Formula	Space group	Method	Result	experiment
MoLi2NF5	P-1	r²SCAN	E_f -2.56 eV/atom	-
vysotskite (palladium sulfide)	-	r²SCAN	mean atomic volume 17.4 Å³ per atom	volume 17.08 Å³/atom (diffraction)
GaCuY2	Amm2	r²SCAN	E_f -0.46 eV/atom	-
Mn2Ni2Pt3Au	Pmmm	GGA-PBE	crystal density 14.68 g/cm3; decomposition energy (negative if stable) 37 meV/atom; cohesive energy (E_coh) 4.85 eV/atom; N(EF) 0.83 per eV per atom	-
Ba3Lu2O5Se	P4/mmm	HSE06	E_f -3.03 eV/atom	-
BeCaLi2N2	P-421m	r²SCAN	E_f -0.85 eV/atom	-
BiKSI2	P21/m	r²SCAN	mean atomic volume 37.5 Å³ per atom	-
KLiF2	Pna21	HSE06	computed bandgap energy 8.68 eV	-